* W (Im-3m): r2SCAN+rVV10 mean atomic volume 15.9 Å^3/atom [observed: volume = 15.85 Å³/atom (diffraction)]
* Mg₂GeSiO₆ (R3), (0001) biaxial strain, ε = -1.2%: DFT-PBEsol calculated energy gap 4.90 eV
* HfTi₃O₈ (C222): DFT-PBE mean atomic volume 12.3 Å^3/atom
* Pb₂HfTiO₆ (P4mm): PBEsol+U frequency of the lowest Γ-point optical mode (negative values denote imaginary frequencies) 36.14 1/cm
* cubic SRO (Pm3̄m): DFT (LDA) net magnetization 0.18 μB per atom [observed: SrRuO3 (orthorhombic): saturation moment per atom = 0.28 μB (low temperature)]
* TlInAs₂ (P4/mmm): DFT-PBE mean atomic volume 26.6 Å^3/atom
* HfZrO₄ (HZO) (P4̄m2), biaxially strained by -3% in the (001) plane, cell otherwise fixed: DFT-PBE calculated energy gap 4.52 eV
* HfSiO₄ (hafnium orthosilicate) (I4₁/amd): DFT-PBEsol calculated energy gap 5.38 eV [observed: HfSiO4 (amorphous): band gap = 6.0 eV]
* CoPd (R3̄m): DFT (LDA) density of states within about 0.2 eV of the Fermi energy 1.125 states/eV per atom, mean Fermi velocity ⟨vF⟩ 3.493 10⁵ m/s, spin polarisation in the vicinity of the Fermi level -73.04 %, maximum local spin moment 1.864 μ_B [observed: CoPd (phase not stated): ordered moment = 2 μB (for Co, neutron diffraction)]
* Ba₄Cd₃Mn₂As₆ (Cmcm): DFT-PBE calculated E_CBM − E_VBM over the mesh k-points only (may exceed the true Eg, taken as 0 if below 0.1 eV) 0.00 eV
* AgF (silver(I) fluoride) (Fm3̄m), in the NaF lattice: DFT (LDA) mean Fermi velocity ⟨vF⟩ 2.479 10⁵ m/s, second-order elastic constant C11 299.9 GPa, second-order elastic constant C12 183.2 GPa, second-order elastic constant C44 -37.15 GPa
* Co₂NiAl₆ (P3̄m1): SevenNet-0 (machine-learned potential) (remark: without LO-TO splitting) ω_max(Γ) 300 1/cm
* cotunnite-type barium hydride: DFT-PBEsol static εr 10.5
* AsF₅ (arsenic pentafluoride) (I4/m): PET-OMat-S+D3(BJ) (machine-learned potential) bulk modulus 19 GPa
* Sn₃SiO₈ (Pmmm), (010) biaxial strain, ε = +2%: PET-OMat-S (machine-learned potential) strain energy 12.53 meV per atom, average in-plane normal stress (+ tensile, − compressive) 8.342 GPa
* BeSe (beryllium selenide) (P4₂/mnm): GFN1-xTB (tight binding) total energy per atom referenced to the wurtzite (B4) structure 68.97 meV per atom
* α-cristobalite SiO2 (P41212), +2.4% biaxial strain in the (001) plane, other dimensions held: Vashishta (force field) strain energy 3.478 meV per atom, average in-plane normal stress (+ tensile, − compressive) 1.643 GPa
* Al₄Te₂SeS (P3m1): PBE+D3(BJ) hole effective mass (harmonic mean over directions) 0.381 m_e
* PdCd3 (Pm-3m), -3% uniaxial strain along [001]: PET-OMAD-S (machine-learned potential) (remark: without LO-TO splitting) ω_max(Γ) 169 1/cm
* BaTiO3 (Amm2), +3% biaxial strain in the (001) plane: GW (G0W0 from PBE) calculated energy gap 3.63 eV [observed: unstrained BaTiO3 (P4mm): band gap = 3.25 eV]
* IrCu2 (P-3m1): PET-OMat-S (machine-learned potential) (remark: without LO-TO splitting) ω_max(Γ) 239 1/cm
* NbMoSe2S2 (P-6m2): DFT-r2SCAN (remark: doubtful: it includes the strain energy of another functional's geometry) formation energy from the elements -0.92 eV atom⁻¹
* TaWRu₂ (Pmmm), pressurized to 20 GPa: PET-OMat-S (machine-learned potential) mean atomic volume 14.5 Å^3/atom
* ReMoSe4 (P-6m2): optB88-vdW density of states within about 0.2 eV of the Fermi energy 0.669 states/eV per atom